Crystal & Symmetry & Case & Functional & Remark & Result & experimental value \\
\hline
CdHgZn2S4 & Cm, #8 & under 2 GPa pressure & HSE & - & d_max from Hg to its first coordination shell 2.526 Å; ΔV/V_0 -2.823 % & - \\
In2GaAs2Sb & P3m1, #156 & uniaxially strained by +0.8% along [0001] & HSE & - & DOS within ~0.2 eV of E_F 0.037 states/eV per atom & - \\
CsK3Ag2As2 & Pm & - & GGA-PBEsol & - & transverse sound velocity v_t of the polycrystalline aggregate 1.519 km/s; elastic-constant Debye temperature T_D 161.4 K & - \\
Sc7InO12 & Pm, #6 & - & r2SCAN+rVV10 & - & cell volume per atom 10.4 Å³/atom & - \\
In4N3P & P3m1, #156 & - & GGA-PBEsol & - & DOS within ~0.2 eV of E_F 0.087 states/eV per atom & - \\
V4CN3 & Cmm2, #35 & - & GGA-PBEsol & without LO-TO splitting & highest phonon wavenumber at q = 0 (without LO–TO splitting) 690 1/cm & - \\
TlInSeI6 & I-4, #82 & - & GGA-PBEsol & - & hole conductivity effective mass (directional harmonic mean) 0.575 m₀; elastic stiffness c11 36.35 GPa; elastic stiffness c12 10.47 GPa; elastic stiffness c13 13.08 GPa; elastic stiffness c33 35.49 GPa & - \\
A15 V3Pd & Pm-3n, #223 & - & r²SCAN & - & isotropic Poisson ratio (VRH) 0.317; longitudinal wave speed c_L in a polycrystal 6.495 km/s; transverse sound velocity v_t of the polycrystalline aggregate 3.363 km/s; elastic-constant Debye temperature T_D 468.3 K & - \\
BaNiO2 & Cmcm, #63 & [001], [010] shear strain component = +3.6% & r²SCAN & - & strain energy 1.483 meV per atom; shear stress 0.837 GPa & - \\
C40 VSi2 & P6222 & -1% biaxial strain in the (11-20) plane & MACE-MPA-0 (machine-learned potential) & without LO-TO splitting & highest phonon wavenumber at q = 0 (without LO–TO splitting) 424 1/cm & - \\
AsAlNP & P2221, #17 & - & MGGAC & - & DOS within ~0.2 eV of E_F 0.057 states/eV per atom & - \\
BaMoO4 & Cmcm, #63 & - & G0W0+BSE & - & E_b (lowest direct exciton) 2.160 eV; first bright exciton energy E_X 4.647 eV; refractive index at λ = 589 nm from the Bethe–Salpeter equation 1.807 & - \\
TlAlO2 & P63/mmc, #194 & - & LAK & - & cell volume per atom 13.0 Å³/atom & TlAlO2 (R-3m): volume 14.90 Å³/atom (diffraction) \\
HfSi2GeO8 & Cmm2 & - & HSEsol & - & calculated E_g (direct) 4.540 eV & - \\
Gd3As2Bi & P-3m1, #164 & - & r²SCAN & - & transverse sound velocity v_t of the polycrystalline aggregate 2.307 km/s; elastic-constant Debye temperature T_D 251.9 K & - \\
Ta2WO8 & Cm, #8 & +2.25% (001) biaxial strain & TASK & - & calculated energy gap 1.82 eV & - \\
CoIrPt4 & C2/m, #12 & - & WC & - & net magnetic moment μ 0.50 μB/atom & - \\
KBiIn2I5Cl & P1, #1 & - & GGA-PBEsol & - & bulk modulus B 11 GPa & - \\
B2CO & I-42d, #122 & under 2.5 GPa pressure & r²SCAN & - & ΔV/V_0 -0.827 % & - \\
LiBa2SbO & P4/mmm, #123 & - & GGA-PBEsol & - & Voigt–Reuss–Hill shear modulus 29.65 GPa; polycrystalline Young's modulus (Hill) 72.98 GPa; elastic stiffness c11 93.09 GPa; elastic stiffness c12 22.27 GPa; elastic stiffness c13 30.41 GPa; elastic stiffness c33 59.48 GPa & - \\
TaNb3Ru2 & Amm2, #38 & - & MACE-MPA-0 (machine-learned potential) & - & cell volume per atom 16.6 Å³/atom & - \\
Al7P3Bi2Sb2 & R3m & - & GGA-PBEsol & without LO-TO splitting & highest phonon wavenumber at q = 0 (without LO–TO splitting) 427 1/cm & - \\
NbWAu8 & Cmmm, #65 & - & PET-MAD-S 1.6 (machine-learned potential) & - & heat of formation 0.04 eV atom⁻¹ & - \\
BaIrSiO6 & P312 & -1% uniaxial strain along [11-20] & SevenNet-l3i5 (machine-learned potential) & - & cell volume per atom 14.1 Å³/atom & - \\
chalcopyrite CuTlTe2 & - & under biaxial strain of -1.5% in the (001) plane, other dimensions fixed & rev-vdW-DF2 & - & DOS within ~0.2 eV of E_F 0.113 states/eV per atom & - \\
Hf2S3Se & Pm, #6 & - & r2SCAN+D3(BJ) & without LO-TO splitting & highest phonon wavenumber at q = 0 (without LO–TO splitting) 326 1/cm & - \\
LiCu2BiS4 & I-42m, #121 & +1.5% (001) biaxial strain & r²SCAN & - & a-axis lattice constant 5.586 Å; lattice parameter c 10.83 Å; crystal density 4.632 g/cm^3; avg. NN distance r_NN 2.346 Å; shortest Li–neighbor distance in the first coordination shell 2.438 Å; d_max from Li to its first coordination shell 2.438 Å & - \\
Cd4MgS5 & I-4m2, #119 & - & GGA-PBEsol & - & cell volume per atom 24.2 Å³/atom & - \\
Cd2Zn2SeTe3 & P3m1 & - & r²SCAN & - & lowest optical-branch frequency at the BZ center (negative for an imaginary mode) 24.20 1/cm; κ_l,avg (300 K) 2.373 W/m-K; lattice thermal conductivity perpendicular to the c axis at 300 K 2.429 W/m-K; κ_L along the c axis at 300 K 2.262 W/m-K; κ_l,avg (300 K, no isotope scattering) 2.398 W/m-K & - \\
BiSb3Te6 & Pm & - & HSE06+D3(BJ) & doubtful: it includes the strain energy of another functional's geometry & alloy formation enthalpy from the R-3m parent compounds Sb2Te3 and Bi2Te3 1.454 meV per atom & - \\
NiCu8 & I4/mmm & - & GFN1-xTB (tight binding) & - & bulk modulus B 74 GPa & - \\
Ba2WO4 & I4/mmm, #139 & - & GGA-PBEsol & - & bulk modulus B 140 GPa & - \\